At the r²SCAN+rVV10 level, SmBi₈ (01-13) [P-3m1, No. 164] shows an electron work function of 3.99 eV. According to r2SCAN, Li₆TaTe₃SeI₃ [R3, No. 146] has a compression modulus of 19 GPa. At the HSE06 level, YBe3O3F3 [R3] shows a computed band gap of 7.14 eV. According to r2SCAN, CoRuP [P4/nmm, No. 129] has an E_form of -0.35 eV per atom. According to r2SCAN, PdAl₃O₆H₂ (10-12) [P-3m1, No. 164] has an electron work function of 4.86 eV. According to an optimally tuned hybrid (PBE-based, with a spin-orbit correction), In₂Te₅(I) has a computed band gap indirectness (E_dir − Eg) from the optimally tuned hybrid of 0.20 eV. According to an independent-particle absorption spectrum (r²SCAN, shifted to HSE06's gap), Sr₃Cu₂O₆ [Cmmm, No. 65] has a computed blueshift of the optical absorption onset from the electronic band gap of 0.37 eV, a birefringence at 589 nm of 1.286 and an index of refraction at 589 nm of 2.78. At the r2SCAN level, PdSe [P42/m] shows a compression modulus of 103 GPa. According to the Boltzmann equation for a metal (on r²SCAN's electron-phonon coupling, with PBEsol's spin-orbit correction), HfZr2Pd3Pt6 [P4/mmm] (spin-orbit: if heavy) has a phonon-limited electrical resistivity at 300 K (r2SCAN, including any spin-orbit correction) of 15.17 μΩ-cm, a minimum over directions of the phonon-limited resistivity ρ at 300 K (r2SCAN, with SOC correction if any) of 14.98 μΩ-cm, a resistivity along the most resistive direction divided by that along the least resistive (r²SCAN, any spin-orbit correction included) of 1.04, an electron mean free path at 300 K of 60.4 nm, a Drude relaxation time at 300 K (r2SCAN, with any spin-orbit correction) of 75.5 fs and a line resistivity at 8 nm linewidth and 300 K (square cross-section, r2SCAN with any spin-orbit coupling correction) of 56.5 μΩ-cm. At the phonons alone in r²SCAN, at 300 K level, MgCd [P4/mmm, No. 123] (spin-orbit: if heavy) shows a phonon-limited electrical resistivity at 300 K (r2SCAN, including any spin-orbit correction) of 5.46 μΩ-cm and an electron λ_mfp (300 K, r2SCAN, any SOC correction applied) of 17.4 nm. At the r2SCAN level, LiAl₂PS₂ [I-4m2, No. 119] shows a density ρ of 2.17 g/cm^3, a signed distance to the hull of all other phases (positive above) of 27 meV per atom and a cohesive energy per atom of 4.21 eV per atom. According to HSE06, Ca₂PbO₄ [P-62m, No. 189] has a computed band gap of 2.90 eV. When Ca2PbO4 (orthorhombic, Pbam) is measured, the band gap is 2.94 eV (powder). According to r²SCAN+rVV10, TiSn₂O₄ [Pbam, No. 55] has a magnetic moment of 0.00 μB per atom. At the r²SCAN's bands fitted to HSE06's (with spin-orbit coupling) level, Cd₂Se₃S [P2₁, No. 4] (temperature: 600, bands: hse06, carriers: holes, doping: 19) shows a HSE06 band gap of the underlying bands, including spin–orbit coupling of 1.58 eV. At the a photodiode's simulation (drift-diffusion, with HSE06's gap and AMSET on r²SCAN's bands) level, KCaH₃ [Pnma, No. 62] (wavelength: 193, thickness: 2000, diameter: 80, bias: 5, gap: HSE06, bands: semilocal) shows a PD bandwidth of 2.72 GHz, a quantum efficiency η at λ = 193 nm of 100 %, a η × f_3dB of 2.72 GHz and a saturation current density J_sat of 229.6 A/cm². According to r2SCAN, SiC [Pbam, No. 55] has a modulus of rigidity of 182 GPa and an elastic modulus (E) of 427 GPa. In experiments on SiC (phase not stated), the shear modulus is 200 GPa (ceramic) and the Young's modulus is 440 GPa (ceramic, highly dense). According to anisotropic Eliashberg theory in r²SCAN, Ti2Ge2N5 [P-3m1] has an anisotropic Eliashberg Tc (r2SCAN) of 6.3 K. At the r²SCANh level, Zn3As2 [Pnn2] shows a magnetic moment of 0.00 μB per atom. At the r²SCAN+U level, Zn₂NiSeO₆ [C2/c, No. 15] shows a density ρ of 5.75 g/cm^3 and a signed distance to the hull of all other phases (positive above) of 35 meV per atom. At the HSE06 level, Ba₃Dy₂Zn₂As₂O₅ [P4₂/mnm, No. 136] (remark: 4f levels left out) shows a computed band gap of 0.69 eV. According to PBEsol, KHg₂ [Imma, No. 74] has a compression modulus of 21 GPa. According to r2SCAN, NiCd (100) [P4/mmm, No. 123] (no spin) has an electron work function of 3.94 eV. At the r2SCAN level, Sn₂Ge [Pnna, No. 52] shows a compression modulus of 46 GPa. At the r2SCAN level, MgIn₃SnP₅ [C222₁, No. 20] shows an electronic dielectric permittivity εel (r2SCAN meta-GGA) of 9.00. At the AMSET without the carriers' screening of phonons (r²SCAN's bands fitted to HSE06's, with spin-orbit coupling) level, HgZnSnTe₄ [P-42₁m, No. 113] (temperature: 600, bands: hse06, carriers: electrons, doping: 19) shows an AMSET thermopower at n = 10¹⁹ cm⁻³ and T = 600 K of -381 μV K⁻¹, an AMSET power factor at 600 K and optimal electron doping of 16.4 μW/(cm K²), an AMSET-calculated best-axis power factor (PF) at 600 K, maximized over electron concentration of 23.7 μW/(cm K²), an AMSET n-type PF_best/PF_worst at 600 K and the optimal doping for the best axis of 9.8 and a maximum n-type thermoelectric figure of merit at 600 K for an assumed κL of 0.68. According to r2SCAN, Cu₆WO₁₂ [R-3, No. 148] has a density ρ of 5.95 g/cm^3, a signed distance to the hull of all other phases (positive above) of 205 meV per atom and a cohesive energy per atom of 4.22 eV per atom. According to r2SCAN, CaHo₆FeNi₈Sb₈ [F-43m, No. 216] has a density ρ of 8.55 g/cm^3, a signed distance to the hull of all other phases (positive above) of 61 meV per atom and a density of states at the Fermi level of 0.19 per eV per atom. At the r2SCAN level, CuNi8F24 [P1] shows an E_form of -1.97 eV per atom. According to Boltzmann equation in r²SCAN+rVV10, Tl₂CaSe₂ [R-3m, No. 166] (temperature: 300) has a κl,avg (300 K, phonon BTE, r2SCAN) of 1.17 W/(m·K), a r2SCAN BTE phonon thermal conductivity κph in the direction of poorest heat conduction at 300 K of 0.94 W/(m·K), a highest-to-lowest directional ratio of lattice thermal conductivity κl at 300 K obtained by solving the BTE with r2SCAN force constants of 1.37, a mean relative phonon linewidth at 300 K (BTE, r2SCAN) of 4.15 % and a fraction of the phonon thermal conductivity carried by interband tunneling at 300 K (r2SCAN BTE) of 10.34 %. At the r²SCAN+U level, Co₃Mn₇O₁₁ [P2₁, No. 4] (remark: the magnetic order is undecided) shows a magnetic moment of 0.14 μB per atom. At the r2SCAN level, Al₂Ti₂SnSi₂O₁₃ [P312, No. 149] shows a mean atomic volume of 11.2 Å³/atom. At the r²SCAN+rVV10 level, Ag₂Bi₄WO₁₀ (110) [Pc, No. 7] shows a surface energy γ of 0.91 J/m2.